1. MoTa₃(100) surface (Pmma, No. 51), 11.5 Å film: optPBE-vdW (remark: doubtful: it includes the strain energy of another functional's geometry) surface formation energy 2.59 J/m²
2. G-phase Al₁₂Mn, aluminum-site indium, 1 in 24: r²SCAN+SOC near-Fermi-level density of states (DOS, window half-width ≈ 0.4 eV) 0.289 states/eV per atom
3. Al₄Fe₃ (C2/m, No. 12), aluminum-site tin (10-fold site), 8.33% Sn: rMS-RPBEl near-Fermi-level density of states (DOS, window half-width ≈ 0.4 eV) 0.475 states/eV per atom, spin polarisation of the electronic states near the Fermi level -34.27 %, total magnetization of the cell 16.25 μB, highest spin moment of any atom 2.151 μB
4. Cu₂SiS₃ (Cmc2₁, No. 36), sulfur-site bromine (next to 3 Cu and 1 Si), 1 in 18: GGA-PBEsol total magnetization of the cell 0.964 μB, highest spin moment of any atom 0.169 μB
5. NbCu₂KSe₄ (Pm, No. 6), selenium-site antimony (next to 1 Cu and 1 Nb), 1 in 16: PET-OMat-S (machine-learned potential) substitution energy E_sub 2.22 eV
6. Ca₇Ba₂Se₃Te₆ (Cm, No. 8): GGA-PBEsol hole effective mass (harmonic mean over directions) 0.355 m0, energy of mixing ΔE_mix (reference states: Ca₃SeTe₂ and Ba₃SeTe₂, both in space group P3̄m1) 34.27 meV per atom
7. FeB (Cmcm), (100) surface, 7.1 Å film: GGA-PBEsol surface formation energy 3.65 J/m²
8. Nb2Co3Sn (P63/mmc), (10-10) surface, 8.6 Å film: HSE E_vac − E_F 4.19 eV
9. chalcopyrite CdSiAs2 (I-42d): GLLB-SC average electron effective mass 0.07 m0
10. ordered CdSe₀.₆Te₀.₄ (I4̄m2, No. 119): HISS calculated E_gap 1.65 eV; vs measured: CdSe0.6Te0.4 (hexagonal, P63mc): band gap 1.55 eV (film, optical absorption)
11. ordered Sn₀.₁₂₅Ge₀.₂₅Si₀.₆₂₅ (Amm2, No. 38), tin-site antimony, 25% Sb: r²SCAN lattice parameter a 3.964 angstrom, lattice constant b 8.041 angstrom, lattice parameter c 11.21 angstrom, average bond length at the dopant site (4 nearest neighbors) 2.584 angstrom, atomic volume change ΔΩ/Ω_0 -0.220 %
12. CuB₂C₈N₈ (copper(II) tetracyanoborate), neutral carbon vacancy (site 1 of 3) in a sheet, 19-atom cell: HISS (remark: doubtful) E_vac − E_VBM 9.88 eV
13. FePt2Ni, (100) film, about 9 Å thick, with Ru for the outermost Fe: HSE (remark: doubtful) E_vac − E_F 4.90 eV
14. SrCu2Se2 (P-3m1): HISS+SOC calculated E_g (direct) 2.080 eV
15. LiSnAs (R-3m), neutral Sn-on-Li antisite, 24-atom cell, from the pure elements: r²SCAN formation energy 2.70 eV
16. ZnRu₄Hf₅ (P4/mmm, No. 123), neutral hafnium vacancy (site 1 of 3), 40-atom cell, from the pure elements: GGA-PBEsol formation energy 4.45 eV